Simulation summary

1. B2 TiRu (space group Pm-3m), uniaxial strain ε = +3% along [001]: SevenNet-l3i5 (machine-learned potential) mean atomic volume 14.8 Å³ per atom [measured: unstrained TiRu (Pm-3m): volume = 14.47 Å³/atom (diffraction)]